DFT results

Crystal & Symmetry & System & Functional & Remark & Result & experimental value \\
\hline
BiCo3La3 & P6_3/m, No. 176 & (0001) face, 10.6-Å-thick slab & r2SCAN & - & work function Φ 2.77 eV & - \\
magnesium molybdate (MgMoO4) & Cmcm, No. 63 & - & PBEsol & - & calculated maximum bandgap in the neighbourhood of the Fermi energy 3.960 eV; calculated energy separation between the highest filled and lowest empty states 3.960 eV & MgMoO4 (C2/m): band gap = 4.97 eV (single crystal, optical absorption edge) \\
Bi2AgNi & P-3m1, No. 164 & - & LDA & - & second-order elastic constant C13 72.56 GPa; second-order elastic constant C33 125.8 GPa; second-order elastic constant C44 43.91 GPa; ν_VRH 0.353; isotropic aggregate V_P 3.437 km s⁻¹; transverse acoustic velocity v_T in polycrystalline form 1.640 km s⁻¹ & - \\
AgNaC2 & P4/mmm, No. 123 & - & MS2 & doubtful: it includes the strain energy of another functional's geometry & enthalpy of formation 0.47 eV per atom & - \\
MgAc2O4 & I4/mmm & (100) surface, 7.9 Å film & HISS & - & valence band maximum below the vacuum level 5.36 eV & - \\
Pd4Ca2Ge3Si & C222, No. 21 & hafnium substitutional on calcium, sublattice concentration 1/6 & r2SCAN+SOC & - & density of states within about 0.4 eV of the Fermi energy 0.434 states/eV per atom & - \\
WRuCu2Al6 & Amm2 & neutral W-on-Cu antisite (14-fold site), 30-atom cell & r2SCAN & - & density of states within about 0.4 eV of the Fermi energy 0.382 states/eV per atom & - \\
In3Al2AsSb4 & C2 & (100) surface, 14.9 Å film & r2SCAN+SOC & doubtful: it includes the strain energy of another functional's geometry & γ_surf 0.74 J/m^2 & - \\
imiterite HgAg2S2 & - & (010) face, 11.8-Å-thick slab & HSE06 & - & γ_surf 0.39 J/m^2 & - \\
alpha′-InAg3 & - & lithium substitutional on indium, sublattice concentration 1/8 & vdW-DF3-opt2 & doubtful: it includes the strain energy of another functional's geometry & energy of substitution -0.69 eV & - \\
Al12Re & Im-3, No. 204 & indium substitutional on aluminum, with 8.33% indium & LDA & - & density of states within about 0.4 eV of the Fermi energy 0.252 states/eV per atom & - \\
LaAl4 & Immm & Hf substituting for La, 1 in 5 & HSE12s & - & density of states within about 0.4 eV of the Fermi energy 0.440 states/eV per atom & - \\
Sn4CdSe5 & I4/mmm, No. 139 & - & PBEsol & - & incompressibility 55 GPa & - \\
Ba2As & Pnma, No. 62 & germanium substitutional on arsenic, sublattice concentration 1/8 & r2SCAN & - & density of states within about 0.4 eV of the Fermi energy 0.686 states/eV per atom & - \\
SnGe7Se8 & Cm, No. 8 & - & rev-vdW-DF2 & - & enthalpy of formation -0.28 eV per atom & - \\
Cd2SPo & I-42d & (110) surface, 6.7 Å film & MS0 & doubtful: it includes the strain energy of another functional's geometry & γ_surf 0.30 J/m^2 & - \\
MgBeSe2 & Cm & - & PBEsol & - & lowest q = 0 optical phonon frequency ν_opt (minus sign if imaginary) 55.26 1/cm & - \\
AlPdMg2 & P6_3/mmc, No. 194 & (0001) face, 4.3-Å-thick slab & EAM (force field) & - & γ_surf 0.56 J/m^2 & - \\
InSbSSe2 & - & neutral selenium-on-indium antisite in a sheet, 35-site supercell & HSE06 & doubtful & valence band maximum below the vacuum level 5.26 eV & - \\
MoW4Nb & C2/m, No. 12 & - & SG4 & doubtful: it includes the strain energy of another functional's geometry & enthalpy of formation -0.05 eV per atom & - \\
AuTa14S2 & R-3, No. 148 & tellurium substitutional on sulfur, sublattice concentration 1/4 & PET-MAD-S 1.6 (machine-learned potential) & - & energy of substitution 3.54 eV & - \\
MgGa2SnAs4 & I-42m & - & mTASK & - & conduction-band effective mass 0.10 m₀ & - \\
Al3GaIn4N8 & Cm, No. 8 & neutral vacant nitrogen site (site 6 of 8), relative to the pure elements, supercell of 32 atoms & r2SCAN & - & E_form 1.98 eV & - \\
BiAgPd3Ni3 & Amm2, No. 38 & - & PBEsol & - & mean atomic volume 14.4 Å³/atom & - \\
Mg2Li4SiGe & Cmm2, No. 35 & - & PBEsol+D3(BJ) & - & calculated energy separation between the highest filled and lowest empty states 0.078 eV & - \\
AuCaSr2 & Pnma, No. 62 & (010) face, 5.2-Å-thick slab & r2SCAN+SOC & - & density of states within about 0.2 eV of the Fermi energy 0.941 states/eV per atom & - \\
NiMn3 & P6_3/mmc, No. 194 & - & r2SCAN & - & unit cell dimension a 4.927 Å; c-axis lattice parameter 3.935 Å; mass density 8.975 g/cc; average distance from each atom to its closest neighbor 2.392 Å; minimum nearest-neighbour distance 2.369 Å & - \\
NiTa2Ge & P2_1/m, No. 11 & (100) face, 9.6-Å-thick slab & HSE12 & - & calculated band gap 0.00 eV & - \\
PbSnSTe & Cm & (010) surface, 10.7 Å film & r2SCAN+rVV10 & - & conduction band minimum below the vacuum level 3.90 eV & - \\
Ge3Te4 & R-3m, No. 166 & 2D slab, number of layers: 1 & HSE06 & doubtful & density of states within about 0.2 eV of the Fermi energy 0.487 states/eV per atom & - \\
AuKRbP & Ama2, No. 40 & arsenic substitutional on phosphorus, sublattice concentration 1/8 & LDA & doubtful: it includes the strain energy of another functional's geometry & energy of substitution -0.01 eV & - \\
ScPo & P63/mmc & (11-20) surface, 8.0 Å film & BEEF-vdW & - & density of states within about 0.2 eV of the Fermi energy 0.796 states/eV per atom & - \\